Simulation summary

Co5Pt (space group P-62m) was studied in GGA-PBE, where its V/N equals 11.8 Å^3/atom.
Rh2O3(II)-type ferric oxide was studied in r2SCAN+U+rVV10, where its ρ equals 5.42 g/cm³ and its decomposition energy ΔE_d (compound minus competing phases) equals 54 meV atom⁻¹. Measurements on Fe2O3 (hematite, R-3c) find a density of 5.26 g/cm³ (specific gravity).
Within r2SCAN+rVV10, barium hexafluoronickelate(IV) (space group R-3m) is found to have a V/N of 13.2 Å^3/atom.
Within r²SCAN, CaAl2Sb2O7 (space group R32) is found to have a ΔH_f of -2.51 eV atom⁻¹.
Li2SiO3 (space group C2221) (gap: HSE06) was studied in the Bethe-Salpeter equation (on r2SCAN's bands), where its E_b^BSE (lowest singlet exciton) equals 1.095 eV, its splitting between the lowest singlet and the lowest bright exciton equals 0.000 meV, its total oscillator strength of the first bright excitonic transition equals 0.33 per nm³, its first bright exciton's oscillator strength in its most strongly absorbed polarisation equals 1.0 per nm³ and its energy of the lowest singlet exciton relative to the lowest triplet equals 194.4 meV.
NaLiO6 (space group I-42d) was studied in r²SCAN, where its V/N equals 12.1 Å^3/atom.
Within GGA-PBE, osmium diselenide (space group Pa-3) is found to have a bulk modulus B of 159 GPa.
theta-alumina (space group C2/m) was studied in HSE, where its calculated direct gap E_g^dir equals 6.89 eV. In experiments on Al2O3 (alpha (corundum), R-3c), the optical gap is 8.7 eV (optical absorption).